First-principles data

[r2SCAN] AlSeF₇ in P1, #1, spin-paired calculation: calculated energy gap = 5.75 eV
[HSE06] Ba₂V₃(PF₆)F₁₈ in R32, #155: calculated energy gap = 5.05 eV
[r2SCAN+U] Ni₂InAlO₅ in P1̄, #2: calculated energy gap = 2.56 eV
[HSE06] Ca₂AsI in R3̄m, #166: calculated energy gap = 2.28 eV
[HSE06] BaSi(PO₄)₂ in C2/m, #12: calculated energy gap = 7.40 eV
[r2SCAN] Mo4Si in I4/mmm: calculated energy gap = 0.00 eV
[r2SCAN] Ti₃W₅Ru₂ in P4/mmm, #123: calculated energy gap = 0.00 eV
[r2SCAN] Sr₃SnOSe₄ in Immm, #71: calculated energy gap = 0.69 eV
[r2SCAN+U] NH4CuF3 in Fdd2: calculated energy gap = 2.68 eV
[r2SCAN] calcium tetrahydroborate (Ca(BH₄)₂) in P4₂/m, #84: calculated energy gap = 5.69 eV
[r2SCAN] LuFe₂GeC in Cmcm, #63: calculated energy gap = 0.00 eV
[HSE06] K₂NiC₂₅N(PF₆)F₄ in P1, #1: calculated energy gap = 0.00 eV
[r2SCAN] Sc₂Fe₃Rh in R3̄m, #166: calculated energy gap = 0.00 eV
[GW (G0W0@HSE06)] ordered Hg₀.₂Cd₀.₈Te in R3m, #160: calculated energy gap = 1.31 eV [measured: Hg0.2Cd0.8Te (alloy, F-43m): band gap 1.05 eV (300 K, optical transmission)]
[r2SCAN+rVV10] KTlBr₄ in I4₁/a, #88: calculated energy gap = 1.98 eV
[r2SCAN] LiAg₂F₆ in C2/c, #15: calculated energy gap = 0.12 eV